DFT results

formula, space group, experiment, functional, result
(SF3)(BF4), P213, -, hybrid DFT (HSE06), calculated E_g^dir 7.71 eV
Ta2O5, C2, "Ta2O5 (Amm2): band gap = 4.0 eV (powder, diffuse reflectance)", hybrid DFT (HSE06), calculated E_g^dir 4.31 eV
PbAs2O6, P6_3/mcm, -, hybrid DFT (HSE06), calculated E_g^dir 4.29 eV
paracelsian (BaAl2Si2O8), -, -, hybrid DFT (HSE06), calculated E_g^dir 6.71 eV; calculated SOC-corrected band gap 6.70 eV
sulvanite-type Cu3NbTe4, -, -, r2SCANh, calculated E_g^dir 2.09 eV; density 6.19 g/cm^3; energy above the convex hull of competing phases -105 meV atom⁻¹
K2NaAgAl4S8, P212121, -, hybrid DFT (HSE06), calculated E_g^dir 3.75 eV
LiMg2GaTe4, I-42m, -, hybrid DFT (HSE06), calculated E_g^dir 2.83 eV
chalcopyrite AgInTe2, -, "smallest direct gap = 1.12 eV (300 K, absorption)", hybrid DFT (HSE06), calculated E_g^dir 0.99 eV
Hf(SeO3)2, R-3, -, r2SCAN+rVV10, calculated E_g^dir 4.78 eV
ZnBeS2, P-4m2, -, hybrid DFT (HSE06), calculated E_g^dir 3.94 eV; density 3.38 g/cm^3; energy above the convex hull of competing phases 42 meV atom⁻¹
AlSnO2(BO3), Cmc2_1, -, hybrid DFT (HSE06), calculated E_g^dir 4.30 eV; calculated SOC-corrected band gap 4.26 eV
Hg2NbSbO6, C2, -, hybrid DFT (HSE06), calculated E_g^dir 3.15 eV; calculated SOC-corrected band gap 3.16 eV; density 6.52 g/cm^3; energy above the convex hull of competing phases 54 meV atom⁻¹